DFT results

- kesterite Cu2ZnSnSe4 in I-4, +2% biaxial strain in the (001) plane: DFT (r2SCAN) lattice constant a 5.813 Å, lattice constant c 11.10 Å, density 5.552 g/cm³, mean distance to the nearest neighbour 2.454 Å, shortest distance from Cu to its first shell of neighbours 2.425 Å, longest distance from Cu to its first shell of neighbours 2.433 Å; vs measured: unstrained Cu2ZnSnSe4 (I-4): a = 5.69 Å (polycrystal, X-ray diffraction); unstrained Cu2ZnSnSe4 (tetragonal, I-4): density = 5.68 g/cm³ (experimental)
- C54-titanium disilicide, biaxial ε_∥ = -3.6%, (001) plane: DFT (r2SCAN) lattice constant a 4.605 Å, lattice constant b 7.930 Å, lattice constant c 8.604 Å, density 4.400 g/cm³, mean distance to the nearest neighbour 2.519 Å, shortest distance from Ti to its first shell of neighbours 2.537 Å; vs measured: TiSi2 (Fddd): a = 4.8, b = 8.268, c = 8.552 Å (diffraction, on the paper's own axes); unstrained TiSi2 (Fddd): density = 4.13 g/cm³ (pycnometry)
- MgHg3ZnTe5 in R3m, no. 160, uniaxially strained by -2.4% along [11-20]: DFT (r2SCAN) lattice constant a 4.582 Å, lattice constant c 56.21 Å, density 6.598 g/cm³, mean distance to the nearest neighbour 2.765 Å, shortest distance from Hg to its first shell of neighbours 2.813 Å, longest distance from Hg to its first shell of neighbours 2.842 Å
- Sc2InAl2N5 in C2/m, no. 12, biaxial ε_∥ = +2%, (001) plane: DFT (r2SCAN) lattice constant a 10.36 Å, lattice constant b 3.169 Å, lattice constant c 7.631 Å, density 5.082 g/cm³, mean distance to the nearest neighbour 2.075 Å, shortest distance from N to its first shell of neighbours 2.020 Å
- B19 MoRh: DFT (r2SCAN) lattice constant a 4.410 Å, lattice constant b 2.738 Å, lattice constant c 4.813 Å, density 11.36 g/cm³, mean distance to the nearest neighbour 2.702 Å, shortest distance from Rh to another atom 2.702 Å
- Si in Ia-3, +1% biaxial strain in the (111) plane: DFT (r2SCAN) lattice constant a 6.679 Å, density 2.505 g/cm³, mean distance to the nearest neighbour 2.320 Å, shortest distance from Si to its first shell of neighbours 2.316 Å, longest distance from Si to its first shell of neighbours 2.413 Å, strain normal to the (111) plane -0.431 %; vs measured: Si (Si-III (gamma), cubic, Ia-3): density = 2.559 g/cm³ (metastable, after pressure release); unstrained Si (bc8, Ia-3): a = 6.636 Å
- In2NAs in P-4m2, no. 115, biaxial ε_∥ = -0.8%, (001) plane: DFT (r2SCAN) lattice constant a 3.893 Å, lattice constant c 5.593 Å, density 6.240 g/cm³, mean distance to the nearest neighbour 2.327 Å, shortest distance from N to its first shell of neighbours 2.246 Å, longest distance from N to its first shell of neighbours 2.246 Å
- Ba2GaAl in R3m, no. 160, biaxial ε_∥ = +4.5%, (0001) plane: DFT (r2SCAN) lattice constant a 4.699 Å, density 3.504 g/cm³, mean distance to the nearest neighbour 3.154 Å, shortest distance from Al to its first shell of neighbours 2.713 Å, longest distance from Al to its first shell of neighbours 2.713 Å
- YZnPS in R-3m, no. 166: r²SCAN+D3(BJ) lattice constant a 4.009 Å, lattice constant c 37.32 Å, density 4.168 g/cm³, mean distance to the nearest neighbour 2.514 Å
- Er3InO in Pm-3m: DFT (PBEsol) lattice constant a 4.730 Å, density 9.925 g/cm³, mean distance to the nearest neighbour 2.561 Å
- Ba2Tl2O5 in Ima2, no. 46: DFT (r2SCAN) lattice constant a 17.20 Å, lattice constant b 6.283 Å, lattice constant c 6.073 Å, density 7.724 g/cm³, mean distance to the nearest neighbour 2.269 Å, shortest distance from Ba to its first shell of neighbours 2.650 Å
- TbRu2B2 in I4/mmm, no. 139: DFT (PBEsol) lattice constant a 3.883 Å, lattice constant c 9.192 Å, density 9.168 g/cm³, mean distance to the nearest neighbour 2.293 Å